Simulation summary

- Al3 Sc12 Zn1 [P4/mmm, tetragonal]: r²SCAN ρ × λ (worst axis) 31.6 ×10⁻¹⁶ Ω m², transport spin polarization P_t 1 %
- Sb1 Sr2 [P4/nmm, tetragonal]: r2SCAN+rVV10 volume 36.7 Å^3/atom [experimental value: Sb1 Sr2 (I4/mmm): volume = 36.29 Å³/atom (diffraction)]
- IrCuSn4 [I41/amd]: r²SCAN CIELAB lightness L* 84, a* -2, CIE b* 6, CIELAB chroma 6
- Ga3 Ir1 Ti2 [P63/mmc, hexagonal]: r²SCAN average net Bader charge per Ti atom 1.29 e, average net Bader charge per Ir atom -1.89 e, average net Bader charge per Ga atom -0.23 e
- eta-uranyl oxide: r2SCAN with spin–orbit coupling valence-band spin-splitting energy 27 meV, k-linear spin-splitting coefficient of the valence band 0.26 eV Å, spin-splitting energy ΔE (CB) 29 meV
- In2 Pd3 Pt1 Te6 [P-3m1, trigonal]: r2SCAN+rVV10 Pd 4d PDOS at E_F (states/eV/Pd atom) 0.26, Pt 5d PDOS at E_F (states/eV/Pt atom) 0.16, In 5s PDOS at E_F (states/eV/In atom) 0.11, In 5p PDOS at E_F (states/eV/In atom) 0.26, Te 5s PDOS at E_F (states/eV/Te atom) 0.040, Te 5p PDOS at E_F (states/eV/Te atom) 0.29
- Au1 Ca1 Pt1 Y1 [Amm2, orthorhombic]: r²SCAN average net Bader charge per Ca atom 1.39 e, average net Bader charge per Y atom 1.75 e, average net Bader charge per Pt atom -1.72 e, average net Bader charge per Au atom -1.41 e
- Ag4 Cu1 Ga7 [P-3m1, trigonal]: r²SCAN imaginary part of the dielectric constant due to interband transitions at 3 eV 8.0, imaginary part of the dielectric constant due to interband transitions at 5 eV 3.6
- Li2 Mn1 O12 P4 [Pnma, orthorhombic]: r2SCAN+U electron band mass 0.58 m0
- Ge1 Sb2 Te1 Y4 [P2/m, monoclinic]: r2SCAN+rVV10 Y 4d PDOS at E_F (states/eV/Y atom) 0.17, Ge 4s PDOS at E_F (states/eV/Ge atom) 0.001, Ge 4p PDOS at E_F (states/eV/Ge atom) 0.21, Sb 5s PDOS at E_F (states/eV/Sb atom) 0.001, Sb 5p PDOS at E_F (states/eV/Sb atom) 0.11, Te 5s PDOS at E_F (states/eV/Te atom) 0.00
- Ba1 I4 Tl2 [Cmmm, orthorhombic]: r2SCAN shifted to the HSE06 gap with spin–orbit coupling theoretical blueshift of the absorption onset from the bandgap 0.28 eV, E_onset (direct absorption, α = 10/μm) 3.17 eV, optical absorption coefficient for vertical transitions at a wavelength of 589 nm 0.00 per μm, η_max of an ideal 0.5 μm thick solar cell (direct transitions only) 11.8 %
- Mg7Ag3 [C2/m]: r²SCAN volume 19.6 Å^3/atom
- Sr2CaGa2Ge2 [Immm]: r²SCAN distance between nearest gallium atoms 2.39 Å, minimum Ga–Ge interatomic distance 2.52 Å, minimum Sr–Ge interatomic distance 3.25 Å, minimum Ca–Ga interatomic distance 3.36 Å
- spinel ZnSc2S4: r²SCAN electric field gradient V_zz at Zn 0.00 ×10²¹ V/m², electric field gradient V_zz at Sc 0.68 ×10²¹ V/m², Sc quadrupolar asymmetry parameter η_Q 0.00, magnitude of e²qQ/h at the Sc site 3.62 MHz, frequency of the uppermost Sc NQR line 0.775 MHz, electric field gradient V_zz at S 5.50 ×10²¹ V/m²
- CuRuO4 [I41/a]: r2SCAN+rVV10 minimum Ru–O interatomic distance 1.76 Å, minimum Cu–O interatomic distance 1.96 Å
- Au3 In1 Sn3 [R-3, rhombohedral]: r²SCAN plasma frequency 4.80 eV, v_F,rms 7.53 ×10⁵ m/s, bulk resistivity × electron mean free path 17.3 ×10⁻¹⁶ Ω m², plasma frequency along the direction where it is lowest 4.78 eV, maximum plasma energy ħω_p 4.84 eV, ρ_0λ along the best axis 17.1 ×10⁻¹⁶ Ω m²
- Ag2 Pu1 Rb2 Te4 [C2/m, monoclinic]: r2SCAN+rVV10 number of 4p electrons per rubidium atom in filled states 6.0, rubidium 4p band centre (filled states only, valence band top at zero) -11.37 eV, number of 4d electrons per silver atom in filled states 9.9, silver 4d band centre (filled states only, valence band top at zero) -4.02 eV, number of 6d electrons per plutonium atom in filled states 2.4, number of 5f electrons per plutonium atom in filled states 5.2
- Ge5 Rh3 Y2 [Ibam, orthorhombic]: r²SCAN average net Bader charge per Y atom 1.75 e, average net Bader charge per Rh atom -0.90 e, average net Bader charge per Ge atom -0.16 e
- Pt7 Si2 Y1 [I4/mmm, tetragonal]: r²SCAN heat of formation -0.92 eV per atom
- Ba4 Mn1 O8 Ru1 [Cmmm, orthorhombic]: r2SCAN+U hole effective mass along the c axis 0.39 m0, hole effective mass along the a axis 0.39 m0
- Ba5 Ga3 [I4/mcm, tetragonal]: r²SCAN number of 5p electrons per barium atom in filled states 6.0, DOS-weighted average of E − E_F over occupied Ba 5p states -14.29 eV, number of 4s electrons per gallium atom in filled states 1.6, DOS-weighted average of E − E_F over occupied Ga 4s states -5.49 eV, number of 4p electrons per gallium atom in filled states 3.1, DOS-weighted average of E − E_F over occupied Ga 4p states -0.92 eV
- Li3PaU2S6 [C2/m]: r²SCAN Pa 6d PDOS at E_F (states/eV/Pa atom) 0.11, Pa 5f PDOS at E_F (states/eV/Pa atom) 1.18, U 6d PDOS at E_F (states/eV/U atom) 0.33, U 5f PDOS at E_F (states/eV/U atom) 0.37, S 3p PDOS at E_F (states/eV/S atom) 0.041
- O8 Rb3 Sm1 V2 [P-3m1, trigonal]: r²SCAN density of states effective mass for electrons 2.4 m0, effective conduction band density of states (300 K) 9.4e+19 cm⁻³, energy of the next conduction band above the lowest one 0.00 eV, hole effective mass 4.3 m0, density of states effective mass of holes 12 m0, effective valence band density of states (300 K) 1e+21 cm⁻³
- S8 Ti4 V1 [R-3m, rhombohedral]: r²SCAN electric field gradient V_zz at V 1.00 ×10²¹ V/m², V quadrupolar asymmetry parameter η_Q 0.00, magnitude of e²qQ/h at the V site 1.26 MHz, frequency of the uppermost V NQR line 0.270 MHz
- F3 Li9 Mg3 O16 P4 [P63, hexagonal]: HSE theoretical direct band gap 7.69 eV, theoretical energy gap including spin-orbit interaction 7.68 eV
- As1 La1 N1 Zn1 [R3m, rhombohedral]: r²SCAN elastic constant C11 112 GPa, elastic constant C12 85.4 GPa, elastic constant C13 59.0 GPa, elastic constant C33 85.1 GPa, elastic constant C44 36.9 GPa, elastic constant C14 1.4 GPa
- Ag6 Sc1 Y2 [C2/m, monoclinic]: r²SCAN (remark: elastically unstable) elastic constant C46 -9.4 GPa
- Pd1 Se3 U1 [Pnma, orthorhombic]: r²SCAN volume 22.7 Å^3/atom [experimental value: volume = 22.22 Å³/atom (diffraction)]
- Sc11Rh4Ga9 [Cmmm]: r²SCAN electronic density of states at the Fermi level N(E_F) 0.50 per eV per atom
- HfPt2Ga2 [Pmmn]: r²SCAN Hf 5d PDOS at E_F (states/eV/Hf atom) 0.65, Pt 5d PDOS at E_F (states/eV/Pt atom) 0.25, Ga 4s PDOS at E_F (states/eV/Ga atom) 0.044, Ga 4p PDOS at E_F (states/eV/Ga atom) 0.32
- Hf3Te4 [C2/m]: r2SCAN+rVV10 abs. cross section per particle volume (small sphere in water, 400–700 nm) 11 μm²/μm³, abs. cross section per particle volume (small sphere in water, 700–1350 nm) 10 μm²/μm³
- Tb2Ti3Si4 [P41212]: r²SCAN Tb 5d PDOS at E_F (states/eV/Tb atom) 0.60, Ti 3d PDOS at E_F (states/eV/Ti atom) 1.16, Si 3p PDOS at E_F (states/eV/Si atom) 0.11